First-principles data

orthorhombic BeZnSeTe in Pmm2, #25, under biaxial strain of -2% in the (010) plane | GW (G0W0 from HSE06) | calculated band gap: 2.53 eV
hexagonal Hg3S2Te in P6_3mc, #186 | MGGAC | calculated band gap: 0.00 eV
orthorhombic InGa3PBi3 in Pmm2, #25 | TM | calculated band gap: 0.00 eV
hexagonal ScInO3 (scandium indium oxide) in P6_3/mmc, #194 | GGA-PBEsol | calculated band gap: 2.30 eV
monoclinic ZrNb2VN4 (zirconium niobium vanadium nitride) in P2/m, #10, spin-paired calculation | optB88-vdW | calculated band gap: 0.00 eV
tetragonal Cs2PbF2I4 in I4/mmm, #139 | GGA-PBEsol | calculated band gap: 0.21 eV
orthorhombic O in Cmcm, #63 | DD-RSH-CAM | calculated band gap: 2.52 eV
trigonal Hf2ZrNbS8 (hafnium zirconium niobium sulfide) in P3m1, #156, at 4 GPa | rev-vdW-DF2 | calculated band gap: 0.00 eV
cubic W-Au compound W3Au in Pm-3n, #223, uniaxial strain ε = -0.8% along [111] | HSE06 | calculated band gap: 0.00 eV
CsLaS2 in R-3m | TASK | calculated band gap: 3.94 eV
MgGeO3 in P4mm, on the lattice of MgTiO3 | r2SCAN+D3(BJ) (remark: doubtful) | calculated band gap: 1.28 eV; vs experiment: unstrained MgGeO3 (Pbca): optical gap 5.68 eV (polycrystal, 295 K, diffuse reflectance)
tetragonal Ca2LaInSi (calcium lanthanum indium silicide) in I4mm, #107, (001) plane strained biaxially by -1.5%, remaining dimensions unchanged | r²SCAN | calculated band gap: 0.00 eV
rhombohedral Bi3InS2Te4 in R3m, #160 | HSE06+D3(BJ) | calculated band gap: 0.58 eV
rhombohedral K3Ag3SbAs in R3m, #160, at 3 GPa | HISS | calculated band gap: 1.74 eV
trigonal Zr2Ni4GaSb (zirconium nickel gallium antimonide) in P-3m1, #164, uniaxial strain ε = +1% along [1-100] | HSE06 | calculated band gap: 0.00 eV
cubic Mg-Zr-Ni compound MgZrNi4 in F-43m, #216 | HSE06 | calculated band gap: 0.00 eV